Simulation summary

compound & symmetry & case & method & result & observed \\
\hline
rhombohedral La₃Li₂Se₄ & R-3m & spin-orbit: if heavy & r2SCAN meta-GGA & phonon-limited resistivity along the most conductive direction at room temperature 48.53 μΩ cm; electrical resistivity anisotropy ratio (max/min) 29.46; r2SCAN Ziman electron-phonon resistivity at 77 K, SOC-corrected where applicable 14.77 μΩ cm; temperature coefficient of the phonon-limited resistivity at room temperature (r2SCAN, with any spin-orbit correction) 0.346 % per K; Drude relaxation time at room temperature (r2SCAN, with any spin-orbit correction) 6.0 fs; plasma frequency ωp (r²SCAN, with any spin-orbit correction) 3.38 eV & - \\
tetragonal HfNiTa & P4/mbm & - & r2SCAN, at 300 K with vibrations & equilibrium volume at room temperature (r2SCAN + phonons) 16.57 Å^3/atom & - \\
hexagonal thallium indium sulfide (TlInS₂) & P6₃/mmc & - & r2SCAN meta-GGA & cell volume per atom 24 Å^3/atom & TlInS2 (R-3m): volume 23.39 Å³/atom (diffraction) \\
Ra4ZrTi2SnO12 & R3m & - & HSE06 hybrid DFT & calculated electronic band gap 4.0 eV & - \\
AlVO4 & Cmcm & - & r2SCAN meta-GGA & calculated electronic band gap 3.5 eV & - \\
monoclinic ordered ZrSe₂.₅S₀.₅ & Pm & carriers: electrons & HSE06 with spin-orbit coupling where it matters, over all directions & electron band mass 0.34 m_0 & - \\
rhombohedral CuHfLiRh₂Sn₂Zr & R3m & - & r2SCAN+rVV10 & cell volume per atom 16 Å^3/atom & - \\
orthorhombic HfO₄V & Pca2₁ & - & r2SCAN+U & ΔHf -3.2 eV per atom & - \\